Calculated properties

Compound & Symmetry & Functional & v$_{L}$ [km s⁻¹] & Shear sound velocity [km s⁻¹] & Characteristic Debye temperature Θ [K] & experimental value \\
\hline
bromellite (BeO) & - & PBEsol & 11.8 & 7.15 & 1236 & longitudinal speed of sound 12.157 km/s (wurtzite, 298 K, Hill average of single-crystal elastic constants, ultrasonic pulse), transverse speed of sound 7.345 km/s (bromellite, polycrystal, 298 K, ultrasonic interferometry), Debye temperature 1173 K \\
AlB2-type B$_{2}$Mn & P6/mmm & PBE+D3 & 9.33 & 5.65 & 943 & Debye temperature 630 K (calorimetric, low-temperature heat capacity) \\
Mg$_{2}$Si & Fm$\bar{3}$m & revPBE & 7.58 & 4.79 & 560 & Debye temperature 398 K \\
hcp Tm & - & revPBE+D3 & 3.08 & 1.86 & 199 & longitudinal speed of sound 3.02 km/s, transverse speed of sound 1.77 km/s, Debye temperature 200 K (low-temperature limit) \\